Computed values

TM run on Sc3GeSe2 [Immm], -3% uniaxial strain along [100] finished: volume = 20.0 Å³ per atom
DFT (PBEsol) run on chalcopyrite silver selenogallate finished: energy of formation = -0.41 eV per atom [experiment: formation enthalpy -239.4 kJ/mol (298 K, EMF)]
MS2 run on Rh2MnAl [P4/mmm] finished: density of states within about 0.2 eV of the Fermi level = 0.533 states/eV per atom, mean Fermi velocity = 3.090 10⁵ m/s, spin polarisation near the Fermi level = 49.22 %, largest spin moment on one atom = 3.591 μB
r2SCAN+SOC run on Mo2CuC [P6_3/mmc], on the lattice of Nb2CuC finished: density of states within about 0.2 eV of the Fermi level = 0.548 states/eV per atom
HSE06 hybrid DFT run on Ni2PdS4 [Cmmm] finished: density of states within about 0.4 eV of the Fermi level = 0.386 states/eV per atom, highest zone-centre vibration of the computed cell = 359.8 cm⁻¹
DFT (PBEsol) run on BaZnOSe [Cmcm] (remark: without LO-TO splitting) finished: top optical phonon = 589 cm⁻¹
HSE06+D3(BJ) run on 1T-HfSe2 [P-3m1], -1% uniaxial strain along [11-20] finished: computed smallest direct gap = 2.131 eV [experiment: unstrained HfSe2 (1T, P-3m1): smallest direct gap 2.02 eV (reflectivity)]
HSE06+BSE run on MgSiF6 (magnesium fluosilicate) [Fm-3m] finished: binding energy of the lowest direct exciton = 2.116 eV, refractive index at 589 nm with excitons = 1.389
PBEsol+D3(BJ) run on B19 AuCd [Pmma] finished: volume = 17.5 Å³ per atom [experiment: volume 18.27 Å³/atom (diffraction)]
DFT (PBEsol) run on delafossite copper aluminum dioxide [R-3m], -0.8% uniaxial strain along [11-20] finished: volume = 9.9 Å³ per atom [experiment: unstrained CuAlO2 (R-3m): volume 10.04 Å³/atom (diffraction)]
DFT (PBEsol) run on Ti2SO2 [C2] finished: energy of formation = -2.32 eV per atom
r2SCAN+D3(BJ) run on Na2RaSnSe4 [I-42m] finished: volume = 30.3 Å³ per atom
PET-OMAD-S+D3(BJ) (machine-learned potential) run on BiSbTe3 [P2/m], at 0.5 GPa finished: lowest optical phonon at the zone centre (negative if imaginary) = 41.80 cm⁻¹
DFT (PBEsol) run on Ca2In4SO7 [R3m] finished: lowest optical phonon at the zone centre (negative if imaginary) = 79.53 cm⁻¹, mean electronic relative permittivity = 4.570, long-wavelength refractive index (mean over directions) = 2.138
r2SCAN+D3(BJ) run on In3PAs2 [Pmm2] finished: computed smallest direct gap = 0.348 eV [experiment: In3PAs2 (alloy, F-43m): band gap 0.7 eV (0 K, transmission edge and photoluminescence)]
DFT (PBEsol) run on RbAuC2 [P4/mmm], -4.5% uniaxial strain along [001] finished: volume = 24.6 Å³ per atom